Computed values

At the rev-vdW-DF2 level, Al3B5N8 (space group Pmm2) (at 4 GPa) shows a cell volume per atom of 9.8 Å^3/atom.
According to DFT-PBEsol, Zr3SiO8 (space group Pmmm) has a cell volume per atom of 10.2 Å^3/atom.
According to MACE-MPA-0 (machine-learned potential), SnGeSi2O8 (space group C2) (biaxially strained by -1.2% in the (100) plane) has a cell volume per atom of 16.4 Å^3/atom.
According to SevenNet-l3i5 (machine-learned potential), AlSc2BN4 (space group P3m1) (at 8 gigapascals) has a cell volume per atom of 10.9 Å^3/atom.
At the rigid-ion Morse (force field) level, Sn2MgO5 (space group Cmcm) (uniaxial strain ε = +1% along [010]) shows a cell volume per atom of 13.1 Å^3/atom.
At the DFT-PBE level, PdNiCoIrSi8 (space group R3m) shows a cell volume per atom of 14.5 Å^3/atom.
At the PET-OMAD-S (machine-learned potential) level, PbSi6C5Ge2 (space group R3m) shows a cell volume per atom of 14.1 Å^3/atom.
According to DFT-PBEsol, zinc-blende GaSb (space group F-43m) (-1% biaxial strain in the (001) plane) has a cell volume per atom of 28.2 Å^3/atom.
According to PBE+D3(BJ), NbPtS4 (space group P2/m) has a cell volume per atom of 18.8 Å^3/atom.
At the MACE-MPA-0 (machine-learned potential) level, Fe5CoNi2B8 (space group Pm) (+2% uniaxial strain along [100]) shows a cell volume per atom of 7.9 Å^3/atom.
At the PET-OMAD-S (machine-learned potential) level, In2LiGe2 (space group I41/amd) shows a cell volume per atom of 22.5 Å^3/atom.
At the DFT-PBE level, ordered Mg0.4Cd0.6O (space group R3m) shows a cell volume per atom of 15.1 Å^3/atom.
At the DFT-PBE level, TaLuCa2O6 (space group P4/mmm) (remark: doubtful) shows a cell volume per atom of 13.8 Å^3/atom.
At the DFT-PBE level, MnNb2Si6 (space group C222) (biaxially strained by +2% in the (001) plane) shows a cell volume per atom of 14.2 Å^3/atom.
According to GFN1-xTB (tight binding), GeBi4Te7 (space group P-3m1) has a cell volume per atom of 28.9 Å^3/atom.
At the DFT-r2SCAN level, KO3Br (space group R3m) shows a cell volume per atom of 16.8 Å^3/atom. In experiments on it, the volume is 16.95 Å³/atom (diffraction).